First-principles data

With r2SCAN, we obtain for ScPt5P [P4/mmm, #123] a mean atomic volume of 16 Å3/atom.
Calculations on MgCd3S4 [C2/m] with r2SCAN+rVV10+SOC yield a mean atomic volume of 19 Å3/atom.
Calculations on LaYPdCu [Amm2, #38] with r2SCAN yield a mean atomic volume of 24 Å3/atom.
Calculations on Ni3In2Ge [P6/mmm] (-0.8% biaxial strain in the (11-20) plane) with PBEsol yield a mean atomic volume of 16 Å3/atom.
With r2SCAN, we obtain for HfTaMg2 [P4/mmm, #123] a mean atomic volume of 20 Å3/atom.
Calculations on ZrW2C [P63/mmc] with HSE06 yield a mean atomic volume of 15 Å3/atom.
Calculations on Na2ThAs2 [P-3m1] (-1.2% biaxial strain in the (11-20) plane) with LC-ωPBE yield a mean atomic volume of 25 Å3/atom.
Calculations on MoRu7 [P-6m2] with optB86b-vdW yield a mean atomic volume of 14 Å3/atom.
Calculations on Hg3TeS2 [C2, #5] with optB88-vdW yield a mean atomic volume of 28 Å3/atom.
With SevenNet-l3i5 (machine-learned potential), we obtain for Cd3Zn2Se2S2Te [Imm2] a mean atomic volume of 27 Å3/atom.
With PET-OMAD-S (machine-learned potential), we obtain for MoAs2 (molybdenum diarsenide) [C2/m, #12] (initial space group C2/m) a mean atomic volume of 17 Å3/atom. Experimentally, MoAs2 (C2) has a volume of 16.77 Å³/atom (diffraction).
Calculations on HfZrTiSe6 [P312, #149] (at 0.5 gigapascals) with rVV10 yield a mean atomic volume of 24 Å3/atom.
Calculations on CdO [R3m] with CAM-B3LYP yield a mean atomic volume of 16 Å3/atom. As measured, CdO (Fm-3m) has a volume of 12.94 Å³/atom (diffraction).
With BEEF-vdW, we obtain for PtN2O2 [R-3m] (+3% biaxial strain in the (0001) plane) a mean atomic volume of 16 Å3/atom.
With AM05, we obtain for CdHg2Se3 [Cmc21, #36] a mean atomic volume of 29 Å3/atom.
With PBEsol, we obtain for TiTaInC [P63mc, #186] a mean atomic volume of 15 Å3/atom.